Relaxed structures from a DFT study of interstitial Mn in Ga2O3 (C2/m)

They can include metastable forms and reference structures, such as a clean host or a free molecule. Learned potentials proposed many of the starting structures, and made any amorphous part.

A periodic cell (Ga32MnO48, charge +2, net moment 5 μB), relaxed in DD-RSH-CAM with forces of up to 0.10 eV/Å left:
81
Lattice="7.5168 1.5199 -5.6385 -6.1282 7.5993 -0.0024 4.7396 7.5993 5.6432" pbc="T T T"
O 3.438 6.09 -5.268
Ga 5.381 6.022 -4.743
Ga 5.322 3.066 -4.568
O 7.22 3.047 -4.279
O 1.064 7.579 -4.321
Ga 1.99 6.028 -4.09
Ga 8.245 4.528 -3.977
Ga 2.007 9.108 -4.041
O 4.999 1.522 -3.474
O 5.29 7.6 -3.521
O 5.036 4.614 -3.45
O 2.464 6.062 -2.299
O 2.518 3.022 -2.221
Mn 3.862 7.5 -2.244
O 8.403 7.589 -2.243
O 2.456 9.025 -2.22
O 2.547 12.106 -2.204
Ga 6.516 7.619 -2.15
Ga 5.446 4.566 -1.667
Ga -0.729 6.035 -1.73
Ga -0.744 9.143 -1.704
Ga 5.413 10.638 -1.658
O 0.282 4.546 -1.393
O 0.174 7.59 -1.367
O 0.278 10.628 -1.398
O 6.398 12.162 -1.385
O 6.483 6.03 -1.314
O 6.487 9.193 -1.305
Ga 2.183 1.515 -1.069
Ga 2.204 4.535 -1.106
Ga 8.385 5.959 -0.961
Ga 2.175 10.617 -1.041
Ga 8.384 9.243 -0.925
Ga 1.902 7.664 -0.733
O 4.072 4.591 -0.413
O -2.04 6.062 -0.412
O -2.06 9.12 -0.396
O 10.219 9.113 -0.387
O 4.049 10.582 -0.394
O 4.084 13.675 -0.419
O 3.897 7.612 -0.28
O 2.015 6.036 0.28
O 8.184 7.603 0.349
O 2.053 3.026 0.358
O -4.075 7.554 0.4
O 1.929 9.175 0.405
O 8.193 10.681 0.41
O 2.047 12.118 0.381
Ga -2.15 7.652 0.903
Ga 3.977 6.1 1.003
Ga 3.942 9.079 1.043
Ga -2.229 10.656 1.046
Ga 3.915 12.095 1.045
Ga 3.912 15.188 1.018
O 5.806 12.097 1.312
O -0.251 4.534 1.375
O 5.852 6.077 1.359
O -0.241 7.577 1.374
O 5.84 9.093 1.369
O -0.334 10.664 1.368
Ga 0.765 6.036 1.536
Ga 6.832 7.589 1.644
Ga 0.626 9.161 1.737
Ga 6.806 10.607 1.657
Ga 0.68 12.159 1.662
O 3.612 13.648 2.146
O 3.562 4.594 2.166
O 3.561 7.568 2.213
O -2.476 9.081 2.182
O 3.613 10.592 2.189
O 1.124 12.165 3.432
O 1.127 15.196 3.432
O 1.141 9.157 3.471
Ga -2.08 12.162 3.931
Ga 4.055 7.588 3.964
Ga 4.059 10.611 3.958
O 5.029 9.1 4.286
O -1.103 13.669 4.263
Ga 0.791 10.676 4.589
Ga 0.795 13.684 4.576
O 2.706 10.639 5.248

A periodic cell (Ga32MnO48, charge +1, net moment 4 μB), relaxed in DD-RSH-CAM with forces of up to 0.12 eV/Å left:
81
Lattice="7.5168 1.5199 -5.6385 -6.1282 7.5993 -0.0024 4.7396 7.5993 5.6432" pbc="T T T"
O 3.44 6.124 -5.257
Ga 5.303 3.028 -4.603
Ga 5.296 6.129 -4.617
O 1.04 7.503 -4.365
O 7.206 3.032 -4.256
Ga 1.967 9.026 -4.123
Ga 2.092 6.055 -3.97
O 4.957 1.471 -3.487
O 4.964 4.586 -3.501
O 5.014 7.628 -3.435
O 8.723 4.836 -2.439
O 2.572 8.827 -2.423
O 2.56 3.025 -2.182
O 2.515 6.022 -2.197
O 8.685 7.626 -2.219
Mn 3.274 10.628 -2.157
Ga 5.282 4.615 -1.722
Ga -0.707 6.051 -1.67
Ga 5.432 7.598 -1.662
Ga -0.854 9.036 -1.704
Ga 5.807 10.651 -1.531
O 0.276 4.533 -1.394
O 6.382 6.052 -1.399
O 0.244 7.596 -1.387
O -0.015 10.624 -1.414
O 6.533 12.267 -1.359
O 6.521 9.034 -1.335
Ga 8.308 6.099 -1.096
Ga 2.173 7.552 -1.08
Ga 2.167 1.524 -1.03
Ga 2.172 4.542 -1.032
Ga 8.401 9.087 -1.01
Ga 1.563 10.639 -0.501
O -2.052 6.112 -0.375
O 4.076 7.623 -0.381
O 10.241 9.116 -0.372
O 4.348 10.631 -0.359
O 4.071 13.624 -0.393
O 4.047 4.589 -0.347
O -2.079 9.102 -0.297
O 8.187 7.56 0.349
O 2.032 3.031 0.351
O 2.021 6.081 0.361
O -4.111 7.619 0.352
O 1.985 9.044 0.433
O 8.177 10.639 0.378
O 1.978 12.227 0.436
Ga 3.918 6.099 1.036
Ga -2.206 7.598 1.047
Ga 3.989 9.114 1
Ga -2.173 10.66 1.024
Ga 3.978 12.141 1.011
Ga 3.9 15.133 1.028
O -0.343 4.635 1.271
O -0.175 10.645 1.287
O 5.828 6.128 1.372
O -0.315 7.603 1.392
O 5.879 9.117 1.39
O 5.875 12.137 1.375
Ga 0.586 3.113 1.507
Ga 0.687 6.094 1.661
Ga 6.856 7.611 1.662
Ga 6.854 10.631 1.693
Ga 0.675 9.067 1.763
Ga 0.648 12.239 1.768
O 3.596 10.622 2.143
O 3.714 4.557 2.189
O 3.606 7.619 2.178
O 3.609 13.63 2.193
O -2.439 9.151 2.327
O 1.16 15.223 3.44
O 1.092 9.135 3.506
O 1.18 12.201 3.48
Ga 4.045 7.61 3.945
Ga 4.023 10.634 3.924
Ga -2.084 12.188 3.984
O 5.01 9.13 4.266
O -1.093 13.705 4.255
Ga 0.815 13.716 4.606
Ga 0.879 10.694 4.653
O 2.718 10.644 5.257

A periodic cell (Ga32MnO48, charge +7, net moment 2 μB), relaxed in DD-RSH-CAM with forces of up to 0.11 eV/Å left:
81
Lattice="7.5168 1.5199 -5.6385 -6.1282 7.5993 -0.0024 4.7396 7.5993 5.6432" pbc="T T T"
O 3.431 6.102 -5.283
Ga 1.438 8.988 -5.163
Ga 5.199 3.063 -4.477
Ga 5.197 6.167 -4.448
O 7.394 3.108 -4.232
O 0.983 7.548 -4.201
Ga 2.084 6.124 -3.951
Mn 3.056 10.658 -3.739
O 4.993 1.546 -3.365
O 4.95 4.585 -3.382
O 4.935 7.722 -3.415
O 2.616 9.395 -2.405
O 2.648 11.987 -2.338
O 2.51 3.016 -2.16
O 2.508 6.103 -2.178
O 8.777 7.625 -2.09
Ga 5.516 4.569 -1.652
Ga 5.478 7.625 -1.681
Ga -0.65 5.994 -1.56
Ga -0.625 9.09 -1.62
Ga 5.5 10.666 -1.592
O 6.455 9.146 -1.368
O 0.338 10.633 -1.365
O 6.442 12.196 -1.354
Ga 5.495 13.739 -1.382
O 6.463 6.102 -1.338
O 0.311 7.544 -1.326
O 0.281 4.361 -1.178
Ga 2.3 4.583 -1.157
Ga 2.237 1.479 -1.122
Ga 8.319 9.149 -0.985
Ga 8.303 6.216 -0.871
Ga 2.133 7.458 -0.879
Ga 2.135 10.658 -0.82
O 4.073 7.596 -0.448
O 4.066 10.63 -0.43
O 4.112 4.497 -0.333
O -2.062 6.126 -0.336
O -2.007 9.075 -0.317
O 4.042 13.628 -0.302
O -1.813 3.027 -0.235
O 10.45 9.175 -0.241
O 2.037 9.073 0.293
O 2.026 12.199 0.339
O 2.067 5.947 0.41
O 8.186 10.649 0.381
Ga 0.088 3.289 0.513
O 8.193 7.647 0.469
O -4.224 7.894 0.534
O 1.968 2.849 0.566
Ga 3.992 6.126 0.9
Ga 3.983 9.12 0.911
Ga -2.03 10.586 0.901
Ga -2.009 7.539 1.01
Ga 3.967 12.179 1.063
Ga 3.827 15.132 1.291
O 5.816 6.039 1.445
O 5.833 9.121 1.389
O -0.24 10.596 1.433
O 5.857 12.172 1.415
O -0.409 4.68 1.503
O -0.188 7.604 1.459
Ga 6.775 7.595 1.699
Ga 0.814 9.102 1.741
Ga 6.807 10.643 1.678
Ga 0.728 12.139 1.677
Ga 0.757 6.051 1.783
O 3.538 7.596 2.037
O 3.535 10.607 2.064
O -2.639 9.164 2.241
O 3.745 4.573 2.321
O 3.576 13.574 2.332
O 1.197 12.07 3.445
O 1.302 9.124 3.519
O 1.114 15.15 3.477
Ga 3.875 7.625 3.756
Ga 3.902 10.537 3.784
O 4.959 9.073 4.301
O -1.108 13.834 4.443
Ga 0.934 13.57 4.482
Ga 0.797 10.621 4.646

A periodic cell (Ga32MnO48, charge +7), relaxed in HSE06 with forces of up to 0.11 eV/Å left:
81
Lattice="7.5168 1.5199 -5.6385 -6.1282 7.5993 -0.0024 4.7396 7.5993 5.6432" pbc="T T T"
O 3.421 6.102 -5.293
Ga 1.451 8.981 -5.146
Ga 5.2 3.062 -4.471
Ga 5.191 6.169 -4.444
O 7.37 3.105 -4.224
O 0.98 7.552 -4.162
Ga 2.09 6.121 -3.953
Mn 3.052 10.671 -3.691
O 4.948 1.542 -3.362
O 4.908 4.588 -3.38
O 4.896 7.726 -3.409
O 2.629 9.396 -2.417
O 2.684 11.975 -2.37
O 2.548 3.014 -2.16
O 2.552 6.106 -2.186
O 8.823 7.619 -2.098
Ga 5.506 4.573 -1.657
Ga 5.475 7.628 -1.685
Ga -0.658 5.992 -1.566
Ga -0.637 9.087 -1.624
Ga 5.514 10.669 -1.588
O 6.468 9.143 -1.372
O 0.331 10.633 -1.386
O 6.455 12.205 -1.365
Ga 5.492 13.745 -1.406
O 6.466 6.105 -1.34
O 0.311 7.541 -1.339
O 0.282 4.365 -1.194
Ga 2.303 4.58 -1.161
Ga 2.239 1.48 -1.112
Ga 8.334 9.147 -0.986
Ga 8.307 6.217 -0.882
Ga 2.137 7.461 -0.902
Ga 2.121 10.654 -0.825
O 4.076 7.603 -0.443
O 4.067 10.639 -0.44
O 4.12 4.503 -0.329
O -2.056 6.117 -0.323
O -2.004 9.076 -0.312
O 4.048 13.631 -0.303
O -1.815 3.033 -0.228
O 10.453 9.169 -0.23
O 2.025 9.069 0.282
O 2.018 12.204 0.323
O 2.057 5.938 0.396
O 8.179 10.65 0.373
Ga 0.094 3.287 0.511
O 8.183 7.652 0.456
O -4.213 7.889 0.546
O 1.978 2.866 0.579
Ga 3.982 6.118 0.91
Ga 3.974 9.115 0.911
Ga -2.037 10.593 0.911
Ga -2.023 7.545 1.016
Ga 3.961 12.177 1.059
Ga 3.818 15.129 1.295
O 5.822 9.124 1.396
O -0.237 10.596 1.436
O 5.848 12.168 1.428
O -0.409 4.662 1.54
O 5.809 6.039 1.463
O -0.194 7.596 1.469
Ga 6.776 7.599 1.704
Ga 0.816 9.097 1.745
Ga 6.816 10.64 1.685
Ga 0.735 12.139 1.68
Ga 0.765 6.045 1.781
O 3.498 7.594 2.04
O 3.488 10.605 2.054
O -2.615 9.157 2.244
O 3.723 4.574 2.314
O 3.538 13.568 2.331
O 1.241 12.066 3.443
O 1.34 9.122 3.518
O 1.152 15.155 3.475
Ga 3.872 7.632 3.758
Ga 3.882 10.54 3.775
O 4.968 9.086 4.285
O -1.095 13.834 4.437
Ga 0.936 13.574 4.48
Ga 0.809 10.622 4.646
